First-principles data

compound & symmetry & system & functional & remark & result & observed \\
\hline
TiW$_6$ & R$\bar{3}$m, no. 166 & - & EAM (force field) & - & compression modulus 261 GPa & - \\
SrAg$_4$ & I4/mmm, no. 139 & - & r²SCAN & - & crystal density 7.730 g cm⁻³; average nearest-neighbor distance 2.766 Å; length of lattice vector a 6.652 Å; lattice parameter c 5.040 Å; average Ag-site bond length (10 nearest neighbors) 3.089 Å & - \\
YAlO$_3$ & P2$_1$/m, no. 11 & - & SCAN & doubtful: it includes the strain energy of another functional's geometry & ΔE$_f$ -3.67 eV atom⁻¹ & YAlO3 (perovskite, Pnma): formation enthalpy -1813.4 kJ/mol (298 K) \\
Ba4MgTe5 & I4/mmm & - & vdW-DF2 & - & ΔE$_f$ -1.63 eV atom⁻¹ & - \\
zinc-blende BP & F$\bar{4}$3m, no. 216 & -3% (110) biaxial strain & r²SCAN & without LO-TO splitting & highest-frequency Γ mode without LO–TO splitting 884 cm^-1 & unstrained BP (zinc blende, F-43m): highest zone-centre phonon 794 cm⁻¹ (300 K, Raman scattering) \\
ordered MgS$_{0.25}$Te$_{0.75}$ & Cm, no. 8 & - & r²SCAN & - & CBM effective mass 0.25 m_0 & - \\
BaSr$_3$Au$_4$Sb$_4$ & C2/m, no. 12 & - & r²SCAN & - & average Au-site bond length (3 nearest neighbors) 2.737 Å & - \\
Hf$_2$ZrTi$_3$Nb$_3$Ga$_3$ & Cmm2, no. 35 & - & PBEsol & - & density of states within about 0.4 eV of the Fermi energy 1.032 states/eV per atom; G$_{VRH}$ 44.81 GPa; E$_{Hill}$ 120.6 GPa; max. Γ phonon freq. (computed cell) 243.9 cm^-1; mixing energy relative to HfTiNbGa and ZrTiNbGa in the P4mm structure 0.223 meV atom⁻¹; ν$_{VRH}$ 0.346 & - \\
WMo$_2$Cr & F$\bar{4}$3m, no. 216 & -0.75% (001) biaxial strain & LDA & - & lowest q = 0 optical phonon frequency ν$_{opt}$ (minus sign if imaginary) 186.7 cm^-1 & - \\
HfMoGe & Pnma, no. 62 & -1% (010) biaxial strain & HSE06 & - & mean atomic volume 16.9 Å³/atom & - \\
ordered Sn$_{3.5}$Si$_{1.5}$C$_2$ & R3m, no. 160 & - & PET-MAD-S 1.6 (machine-learned potential) & - & ΔE$_f$ 0.66 eV atom⁻¹ & - \\
SrCaSn$_2$O$_6$ & Imm2, no. 44 & - & PBEsol & without LO-TO splitting & highest-frequency Γ mode without LO–TO splitting 723 cm^-1 & - \\
KAlTe2 & I-42d & - & DSH & - & calculated band gap 3.57 eV & - \\
K$_2$RhO$_2$F & P$\bar{3}$m1, no. 164 & - & PBE0 & - & mean atomic volume 13.9 Å³/atom & - \\
Cu2HgPbSe4 & I-42m & - & r2SCAN+SOC & - & ΔE$_f$ -0.27 eV atom⁻¹ & - \\
CaMgS$_2$ & P4/mmm, no. 123 & - & HSE06 & - & ΔE$_f$ -1.88 eV atom⁻¹ & - \\
AgTl$_2$AsTe$_2$ & I$\bar{4}$m2, no. 119 & - & PBEsol & - & lowest q = 0 optical phonon frequency ν$_{opt}$ (minus sign if imaginary) 24.77 cm^-1 & - \\
LaNiSi$_2$ & R3m, no. 160 & - & HSE06 & - & calculated band gap 0.00 eV & - \\
AgCuZn$_4$ & P4/mmm, no. 123 & - & WC & - & density of states within about 0.2 eV of the Fermi energy 0.332 states/eV per atom & - \\
KAgF$_2$ & P6$_3$/mmc, no. 194 & +3% biaxial strain in (11$\bar{2}$0), no Poisson relaxation & v2-sregTM & - & calculated minimum direct energy gap 2.049 eV & - \\
Mg$_2$AgInSe$_4$ & I$\bar{4}$2m, no. 121 & -1.5% (100) biaxial strain & PBEsol & - & E$_{strain}$ 1.507 meV atom⁻¹; mean biaxial stress (tension positive) -0.608 GPa & - \\
Zr$_4$C$_2$SbS & P$\bar{6}$m2, no. 187 & - & r²SCAN & - & calculated band gap 0.00 eV & - \\
Y6C2NO3 & C2/m & - & BLYP & - & density of states within about 0.4 eV of the Fermi energy 0.150 states/eV per atom; mixing energy relative to Y$_2$NO and Y$_2$CO in the R$\bar{3}$m structure -31.09 meV atom⁻¹ & - \\
Al$_4$CS$_4$ & Cmc2$_1$, no. 36 & - & PBEsol & - & CBM effective mass 0.32 m_0 & - \\